1. Ge₃Si (space group #186): DFT (PBEsol) cell length a 3.956 Å, cell parameter along the c axis 12.96 Å
2. Fe2CoMn2 (space group I4mm), Cu substituting for Mn (8-fold site), 1 in 10: DFT (PBEsol) cell length a 2.764 Å, cell parameter along the c axis 14.21 Å, doped-site bond distance d_avg, averaged over the 8 nearest neighbours 2.470 Å, volumetric strain based on volume per atom -0.503 %
3. Ga₄AsP₃ (space group #215), Sb_As, 1 in 4: DFT (PBEsol) cell length a 5.521 Å, doped-site bond distance d_avg, averaged over the 4 nearest neighbours 2.556 Å, volumetric strain based on volume per atom 1.548 %
4. Si3C2Sn (space group P3m1): DFT (PBE) cell length a 3.512 Å, cell parameter along the c axis 9.012 Å, calculated density 3.916 g/cm3, average nearest-neighbor distance ⟨dNN⟩ 1.995 Å, minimum distance between any two atoms 1.572 Å
5. Ti₃Pb (space group #194), under +1.2% of biaxial strain in the (0001) plane: DFT (PBEsol) cell length a 5.974 Å, cell parameter along the c axis 4.704 Å
6. InGaPSb (space group #156): DFT (PBEsol) cell length a 4.199 Å, cell parameter along the c axis 7.066 Å
7. YScAuGa (space group #215), Ti_Y, 1 in 8: DFT (PBEsol) cell length a 6.861 Å, doped-site bond distance d_avg, averaged over the 8 nearest neighbours 2.748 Å, volumetric strain based on volume per atom -1.730 %
8. Cd₃GeS₄ (space group #160): DFT (PBEsol) cell length a 7.607 Å, cell parameter along the c axis 9.403 Å
9. Ba₅Si₃ (space group #130), La_Ba (13-fold site), 1 in 20: DFT (PBE) cell length a 8.444 Å, cell parameter along the c axis 16.70 Å, doped-site bond distance d_avg, averaged over the 13 nearest neighbours 3.704 Å, volumetric strain based on volume per atom -1.499 %
10. Sr (space group Fm-3m): DFT (PBE) cell length a 6.015 Å; vs expt.: a = 6.085 Å (α, fcc, 298 K)
11. YSc₃In₂N₆ (space group #25): DFT (PBEsol) cell length a 3.264 Å, lattice parameter b 4.619 Å, cell parameter along the c axis 9.708 Å
12. Ni₃CuSn₂ (space group #187): DFT (PBE) cell length a 4.323 Å, cell parameter along the c axis 5.363 Å, calculated density 9.127 g/cm3, average nearest-neighbor distance ⟨dNN⟩ 2.555 Å, minimum distance between any two atoms 2.496 Å
13. Pb₂Sn₂S₃Se₃ (space group #12): PBE+D3(BJ) cell length a 17.79 Å, lattice parameter b 4.006 Å, cell parameter along the c axis 7.019 Å, calculated density 6.566 g/cm3, average nearest-neighbor distance ⟨dNN⟩ 2.701 Å, interaxial angle β in the conventional cell 95.22 degrees
14. MgZnO2 (space group P2), Ga substituting for Zn (site 3 of 4), 12.5% Ga: DFT (PBEsol) cell length a 5.230 Å, lattice parameter b 6.021 Å, cell parameter along the c axis 5.242 Å, doped-site bond distance d_avg, averaged over the 6 nearest neighbours 2.058 Å, volumetric strain based on volume per atom 1.658 %
15. orthorhombic tantalum(V) nitride: DFT (PBE) cell length a 3.906 Å, lattice parameter b 10.31 Å, cell parameter along the c axis 10.35 Å, calculated density 9.769 g/cm3, average nearest-neighbor distance ⟨dNN⟩ 2.008 Å, minimum distance between any two atoms 1.961 Å; vs expt.: a = 3.893, b = 10.264, c = 10.264 Å (diffraction, on the paper's own axes), density = 9.85 g/cm³
16. Cd3Hg2Te5 (space group R3m), Ga substituting for Cd (site 3 of 3), 16.7% Ga: DFT (PBE) cell length a 4.729 Å, cell parameter along the c axis 56.70 Å, doped-site bond distance d_avg, averaged over the 4 nearest neighbours 2.770 Å, volumetric strain based on volume per atom -0.335 %